Simulation summary

Within PBEsol on HSE06 bands+SOC, AlBPSb [P3m1] is found to have a spherically averaged electron mobility μn (300 K) of 634.4 cm²/(V s), a basal-plane component of the electron mobility tensor at 300 K of 565.5 cm²/(V s), a mobility of electrons parallel to the c axis at T = 300 K of 772.0 cm²/(V s), an electron mobility along the stress direction at 300 K of 772.0 cm²/(V s), an average electron mobility perpendicular to the stress at 300 K of 565.5 cm²/(V s) and an orientation-averaged mobility of holes at 300 K of 1153 cm²/(V s).
rutile SnO2 [P42/mnm] (-1.5% biaxial strain in the (001) plane) was studied in DFT-LDA, where its atomic volume equals 11.5 Å^3/atom. Measurements on unstrained SnO2 (P42/mnm) find a volume of 11.91 Å³/atom (diffraction).
CdGe₂MgO₆ [R3] was studied in DFT-LDA, where its hole eff. mass (directional harmonic avg.) equals 2.022 m_0.
K₃P [Fm-3m] was studied in DFT (PBEsol), where its atomic volume equals 30.3 Å^3/atom.
Al [Fm-3m] was studied in DFT (PBEsol), where its N(E) within ~0.2 eV of EF equals 0.407 states/eV per atom, its average Fermi velocity equals 14.27 10⁵ m/s, its direction-averaged Drude plasma frequency equals 12.39 eV and its product of resistivity and electron mean free path, averaged over directions equals 5.068 10⁻¹⁶ Ω m². In the lab, it shows a plasma energy of 14.98 eV and a product of resistivity and mean free path of 7.6 10⁻¹⁶ Ω m² (single crystal, by Fuchs' model, residual resistivity against thickness).
Within DFT-LDA, As₂GaIn₂P [I-4m2] (remark: doubtful: the gap is so narrow that the bands may be crossed or inverted) is found to have a calculated band gap Eg of 0.06 eV.
Within DFT (PBE), Al₂AsP [P-4m2] ((001)-plane biaxial strain: +2%, cell clamped out of plane) is found to have an effective mass of electrons of 0.30 m_0.
cubic BAs [F-43m] was studied in PET-OMAD-S (machine-learned potential), where its bulk modulus B equals 134 GPa. Experimentally, it has a bulk modulus of 148 GPa (cubic).
B2 RhAl [Pm-3m] was studied in DFT (PBEsol) (remark: without LO-TO splitting), where its maximum zone-center phonon frequency (no LO-TO splitting) equals 290 cm^-1.
cubic Li₃Sb (shear strain of +1.8% between the [001] and [110] directions) was studied in PBEsol+D3, where its hole eff. mass (directional harmonic avg.) equals 0.258 m_0.
Within DFT (PBEsol), B2 InY [Pm-3m] is found to have a N(E) within ~0.2 eV of EF of 0.493 states/eV per atom, an average Fermi velocity of 4.247 10⁵ m/s, a VRH shear modulus G of 23.29 GPa, an aggregate Young's modulus Y (VRH) of 62.32 GPa, an elastic modulus C11 of 72.67 GPa and an elastic modulus C12 of 59.60 GPa.
antifluorite Rb₂Se [Fm-3m] (ε_biax = +1.2% in the (001) plane) was studied in GW (G0W0@PBE), where its calculated Eg^dir equals 3.551 eV.